According to PBEsol, orthorhombic HgZn$_{3}$Cu$_{4}$La$_{2}$ (C222, orthorhombic) has a bulk modulus B$_{0}$ of 86 GPa. At the PBEsol level, double perovskite strontium aluminum tantalate shows a low-frequency dielectric constant of 25.8. In experiments on Sr2AlTaO6 (Fm-3m), the static permittivity is 12. At the r2SCAN level, tetragonal Cu$_{2}$GeSiAs$_{4}$ (I$\bar{4}$2m, tetragonal) shows a min. optical phonon freq. at Γ (imag. as negative) of 88.08 cm-1. At the r2SCAN level, hexagonal BaBr2 (P-62m) (+1.5% uniaxial strain along [1-100]) shows a cell volume per atom of 34.4 Å3/atom. Experimentally, unstrained BaBr2 (Pnma) has a volume of 33.90 Å³/atom (diffraction). At the LDA level, trigonal Hf$_{3}$S$_{2}$Se$_{3}$Te (P3m1, trigonal) shows a cell volume per atom of 23.0 Å3/atom. According to GFN1-xTB (tight binding), orthorhombic AlGa$_{5}$N$_{6}$ (Cmmm, orthorhombic) (biaxially strained by +2% in the (001) plane, cell otherwise fixed) has a strain-induced change in total energy of 7.397 meV/atom and a mean in-plane stress (negative in compression) of 4.982 GPa. According to GW (G₀W₀@r2SCAN), ZrSnSSe3 (Cm) has a calculated minimum direct band gap of 1.829 eV. At the PBEsol level, tetragonal NiPtCa$_{2}$Ge$_{2}$ (P$\bar{4}$m2, tetragonal) (remark: without LO-TO splitting) shows a top zone-centre optical mode of 222 cm-1. At the PBEsol level, rhombohedral Co$_{2}$LiNaO$_{4}$ (R$\bar{3}$m, rhombohedral) (superlattice with a 1 + 1 repeat) shows a harmonic average of the effective mass of holes over crystal directions of 3.881 m0, a polycrystalline shear modulus in the Voigt-Reuss-Hill approximation of 90.16 GPa, a Young's modulus (Voigt–Reuss–Hill average) of 226.5 GPa, a c$_{11}$ of 346.2 GPa, a c$_{12}$ of 106.5 GPa and a c$_{13}$ of 75.07 GPa. At the HSE06+D3 level, BCl (P42/nmc) (at 1 GPa) shows a cell length a of 7.962 angstrom, a unit cell dimension c of 5.305 angstrom, a density of 1.828 g/cc, an average distance from each atom to its closest neighbor of 1.694 angstrom, a shortest bond length from B to its first coordination sphere of 1.677 angstrom and a maximum distance from B to its first-shell neighbors of 1.710 angstrom. When BCl (P42/nmc) at ambient pressure is measured, the density is 1.724 g/cm³ (single crystal, X-ray density, single-crystal X-ray diffraction). When BCl (P42/nmc) at ambient pressure is measured, a = 8.09, c = 5.45 Å (diffraction). At the HSE06 level, tetragonal PtAg$_{3}$ (I4/mmm, tetragonal) shows a calculated bandgap energy of 0.00 eV. At the r2SCAN level, SrMg2H6 (P4/mmm) (at 16 GPa) shows a min. optical phonon freq. at Γ (imag. as negative) of -331.1 cm-1, a ⟨ε$_{∞}$⟩ of 3.577, a long-wavelength refractive index n$_{∞}$ averaged over polarisation directions of 1.891 and a birefringence (n$_{e}$ − n$_{o}$) of -0.110. According to r2SCAN, orthorhombic W$_{4}$GeSi$_{7}$ (Pmm2, orthorhombic) has a ΔH$_{f}$ of -0.25 eV per atom. According to r2SCAN+D3(BJ), monoclinic ThCaI$_{4}$Br$_{2}$ (C2, monoclinic) has a frequency of the highest optical mode at Γ in the computed cell of 208.2 cm-1 and an excess enthalpy over a mechanical mixture of C2/m CaThI$_{6}$ and C2/m CaThBr$_{6}$ of 9.182 meV/atom. According to LDA, Al4AsSb3 (P3m1) has a m$_{e}$* of 0.12 m0. According to LDA, tetragonal RbClF (I4/mmm, tetragonal) has a m$_{e}$* of 1.30 m0. According to rev-vdW-DF2, monoclinic SnThK$_{2}$SeS$_{3}$ (Pm, monoclinic) has a ΔH$_{f}$ of -1.47 eV per atom. According to r2SCAN, tetragonal Ti$_{2}$W$_{2}$GeSi$_{7}$ (P4mm, tetragonal) has a mean density of states in a window of roughly ±0.4 eV centred on E$_{F}$ of 0.315 states/eV per atom. At the HSE12 level, VPd (Pmma) (+0.75% uniaxial strain along [100]) shows a cell volume per atom of 13.8 Å3/atom. At the r2SCAN level, Zn2Ge (Fm-3m) shows a density of 6.375 g/cc, an average distance from each atom to its closest neighbor of 2.582 angstrom, a cell length a of 5.962 angstrom and an average distance from the Ge site to its 8 nearest neighbors of 2.582 angstrom. At the r2SCAN level, monoclinic NaK$_{3}$C$_{4}$N$_{4}$ (Pm, monoclinic) shows a mean K–neighbor distance (4 nearest neighbors) of 2.819 angstrom and a mean Na–neighbor distance (4 nearest neighbors) of 2.502 angstrom. According to MACE-MPA-0 (machine-learned potential), YZnSbO (P4/nmm) has a polycrystalline shear modulus in the Voigt-Reuss-Hill approximation of 22.03 GPa, a Young's modulus (Voigt–Reuss–Hill average) of 60.36 GPa, a c$_{11}$ of 123.5 GPa, a c$_{12}$ of 64.11 GPa, a c$_{13}$ of 56.40 GPa and a c$_{33}$ of 101.6 GPa. According to HSE06, orthorhombic GaIn$_{5}$P$_{5}$Sb (Pmm2, orthorhombic) has a calculated bandgap energy of 0.75 eV. According to r2SCAN, Ag2TeF6 (P-31m) (remark: doubtful: it relaxed to a cell whose proportions differ from the given one's by over 8%) has a cell volume per atom of 16.2 Å3/atom. According to r2SCAN+SOC, CoPdO$_{2}$ delafossite (ε$_{biax}$ = +0.8% in the (10$\bar{1}$0) plane) has a calculated bandgap energy of 0.00 eV. Measurements on unstrained CoPdO2 (R-3m) find a band gap of 0 eV (a metal, no gap). According to r2SCAN, monoclinic Bi$_{3}$Rb$_{2}$CsTe$_{2}$SSe$_{3}$ (Cm, monoclinic) has a mean Cs–neighbor distance (6 nearest neighbors) of 3.609 angstrom and a mean Rb–neighbor distance (6 nearest neighbors) of 3.543 angstrom. At the PET-OMAD-S (machine-learned potential) level, Cs2PdH4 (P42/mnm) (+1.2% uniaxial strain along [001]) shows a strain-induced change in total energy of 0.204 meV/atom and a uniaxial tensile stress (negative in compression) of 0.211 GPa. According to HSE06, cubic ZnBa$_{3}$O (Pm$\bar{3}$m, cubic) has a ΔH$_{f}$ of -1.02 eV per atom. According to PBEsol, Ba2CuZnGa2 (P-6m2) has a mean density of states in a window of roughly ±0.2 eV centred on E$_{F}$ of 1.015 states/eV per atom, an isotropically averaged Drude plasma energy of 4.006 eV, a free-carrier plasma energy in the ab plane of 4.473 eV, a ρ × λ (directional average) of 13.71 10⁻¹⁶ Ω m² and a basal-plane resistivity scaling figure of merit (ρ$_{0λ}$) of 12.23 10⁻¹⁶ Ω m². According to r2SCAN, cubic IrNbTaV (F$\bar{4}$3m, cubic) (lattice fixed to that of TiTaNbIr) has a mean density of states in a window of roughly ±0.2 eV centred on E$_{F}$ of 0.538 states/eV per atom. According to r2SCAN, rhombohedral NbAs (niobium arsenide) (R3m, rhombohedral) has a basal-plane resistivity scaling figure of merit (ρ$_{0λ}$) of 12.99 10⁻¹⁶ Ω m² and an out-of-plane (c-axis) ρλ product of 34.36 10⁻¹⁶ Ω m². According to rev-vdW-DF2, rock-salt BaO (Fm-3m) (+1.6% uniaxial strain along [001]) has a cell volume per atom of 22.2 Å3/atom.